Computed values

tetragonal HfO2; PET-MAD-S 1.6 (machine-learned potential); atomic volume: 11.1 Å³/atom [experimental value: HfO2 (P21/c): volume = 11.53 Å³/atom (diffraction)]